LAK gives rock-salt EuO a vL of 4.86 km/s, a transverse sound velocity vt of 2.74 km/s and a θD of 353 K. In experiments on it, the Debye temperature is 350 K (single crystal, from elastic constants, from ultrasonic elastic constants at 78 K).